Q: What does r²SCAN give for In₄NSb₃ (#160)?
A: The density of states within about 0.2 eV of the Fermi level is 0.158 states/eV per atom.

Q: What does r2SCAN+rVV10 give for FeZrSi (#129)?
A: The formation energy is -0.63 eV per atom.

Task: estimate the TPSS result for SnLa₂Br₂ (#166) (in the La₂SnI₂ lattice).
Answer: computed band gap 0.37 eV

Task: estimate the MACE-MPA-0 (machine-learned potential) result for Co₂VHfB₆ (#12).
Answer: shear modulus (Hill average) 170.8 GPa, Young's modulus (Hill average) 428.6 GPa, Poisson's ratio (Hill average) 0.255, longitudinal speed of sound in a polycrystal 8.015 km/s, transverse speed of sound in a polycrystal 4.599 km/s and elastic Debye temperature 745.9 K

Task: estimate the HSE12s result for PuIr3B2 (P6/mmm).
Answer: computed band gap 0.00 eV

Task: estimate the PBEsol result for GaLiNaSbS₄ (#10).
Answer: volume 19.1 Å³ per atom

Q: What does PBEsol give for PbAuLa (#186)?
A: The formation energy is -0.73 eV per atom.

Task: estimate the PBEsol result for MoNbSi₂C₄ (#156).
Answer: formation energy 0.15 eV per atom

Task: estimate the TM result for Cr₂YSi₂ (#139) (biaxial ε∥ = +1%, (001) plane).
Answer: density of states within about 0.2 eV of the Fermi level 0.463 states/eV per atom, largest spin moment on one atom 2.328 μB, energy relative to the unstrained cell 2.320 meV/atom and mean in-plane stress, positive in tension 2.228 GPa

Task: estimate the MS2 result for Sc₂LiNaS₄ (#156) (-4.5% biaxial (0001) strain at constant perpendicular cell length).
Answer: hole mass (harmonic mean over directions) 0.506 m_e

Task: estimate the WC result for CoPt2Pd (P4/mmm) (remark: doubtful).
Answer: magnetocrystalline anisotropy (positive for an easy axis) 1.018 meV/atom and magnetocrystalline anisotropy per volume (positive for an easy axis) 11.77 MJ/m³

Task: estimate the r²SCAN result for ferric sulfide (#167).
Answer: formation energy -0.37 eV per atom

Task: estimate the LDA result for SnPtS2Te2 (P2/m) (+2.4% biaxial strain in the (001) plane, other dimensions held).
Answer: density of states within about 0.2 eV of the Fermi level 0.259 states/eV per atom, energy relative to the unstrained cell 9.499 meV/atom and mean in-plane stress, positive in tension 2.645 GPa

Task: estimate the MACE-MPA-0 (machine-learned potential) result for Ba2DyBiO6 (Fm-3m) (at 4 GPa).
Answer: volume 16.0 Å³ per atom
In experiments on Ba2DyBiO6 (Fm-3m) at ambient pressure, the volume is 15.81 Å³/atom (diffraction).

Task: estimate the r²SCAN result for In₇MgCaSr (#115).
Answer: volume 28.0 Å³ per atom

Task: estimate the r²SCAN result for Si5Ge6C (P3m1).
Answer: density 4.095 g/cm³, mean distance to the nearest neighbour 2.295 Å, lattice constant a 3.829 Å, lattice constant c 18.78 Å and mean distance from the Si site to its 4 nearest neighbours 2.357 Å